First-principles data

compound; symmetry; case; experiment; functional; remark; result
alpha-Ta; -; -; shear modulus 68.7 GPa (bcc), Young's modulus 190 GPa, C11 267 GPa (single crystal, 300 K), C12 161 GPa (bcc), C44 82 GPa (single crystal, 300 K), Poisson's ratio 0.35 (body-centered cubic); PET-MAD-S 1.6 (machine-learned potential); -; "arithmetic mean of the Voigt and Reuss shear moduli 35.75 GPa; Young's modulus E in the Hill approximation 98.62 GPa; c11 166.5 GPa; c12 121.1 GPa; c44 48.48 GPa; Hill-averaged Poisson ratio 0.379"
SrAuZnSi2; I-4m2; -; -; SevenNet-l3i5 (machine-learned potential); -; ΔE_f -0.44 eV atom⁻¹
Sc6As5Te; C2/m; Y substituting for Sc (site 2 of 2), 1 in 18; -; DFT (PBEsol); -; substitutional energy -0.22 eV
hexagonal Bi2AuMg6; P-62m; neutral bismuth-on-magnesium antisite defect (BiMg) (10-fold site), periodic cell with 27 atoms; -; r²SCAN+SOC; -; electronic density of states near the Fermi level (within about 0.4 eV) 0.238 states/eV per atom
La2Pt3InGe4; P-4m2; neutral Ge vacancy (site 1 of 3), 30-atom cell; -; rev-vdW-DF2; -; electronic density of states near the Fermi level (within about 0.4 eV) 0.381 states/eV per atom
monoclinic AgY2NaSe4; P2/m; neutral missing silver atom (VAg), periodic cell with 32 atoms; -; hybrid DFT (HSE06); -; "theoretical largest spacing between adjacent energy levels near the Fermi level 2.554 eV; theoretical energy of the lowest unoccupied state relative to the highest occupied state 0.000 eV"
LaPt2Zn2; I4/mmm; (100) surface, 6.0 Å film; -; DFT (r2SCAN); -; "average nearest-neighbour interatomic distance 2.653 Å; film thickness (nucleus to nucleus) 3.984 Å; closest atom–atom distance 2.541 Å"
monoclinic LiSeAsS; Cm; -; -; TM; doubtful: it includes the strain energy of another functional's geometry; ΔE_f -0.65 eV atom⁻¹
hexagonal In2MnZr6; P-62m; -; -; PET-OMat-S (machine-learned potential); -; V/N 21.7 Å3/atom
hexagonal Pd6LaSi4; P-6m2; substitutional germanium on the silicon site (GeSi) (9-fold site), substituted fraction x = 1/12; -; DFT (r2SCAN); -; electronic density of states near the Fermi level (within about 0.4 eV) 0.421 states/eV per atom
tetragonal NiPd2RuGe2 (100); P42/nmc; 3.7 Å slab; -; DFT (PBEsol); -; "electronic density of states near the Fermi level (within about 0.2 eV) 0.974 states/eV per atom; spin polarization near the Fermi level -12.71 %; maximum site-projected spin moment 0.499 Bohr magnetons"
cubic Au16PtPd3U4; P-43m; -; -; DFT (r2SCAN); doubtful: it includes the strain energy of another functional's geometry; ΔE_f -0.28 eV atom⁻¹
rhombohedral NbNaO3; R3c; -; a = 5.486, c = 13.73 Å (84 K, diffraction); DFT (r2SCAN); -; "unit-cell parameter a 5.489 Å; c-axis length 13.76 Å"
hexagonal Rh6CaAs4; P-6m2; substitutional tin on the arsenic site (SnAs) (9-fold site), substituted fraction x = 1/12; -; HSE03; -; electronic density of states near the Fermi level (within about 0.4 eV) 0.383 states/eV per atom
Au5Ag2Al; Pbam; (100) surface, 8.4 Å film; -; PET-OMAD-S (machine-learned potential); -; surface formation energy 1.13 J m-2
tetragonal NbZrO4; I41md; -; -; SevenNet-0 (machine-learned potential); -; V/N 12.8 Å3/atom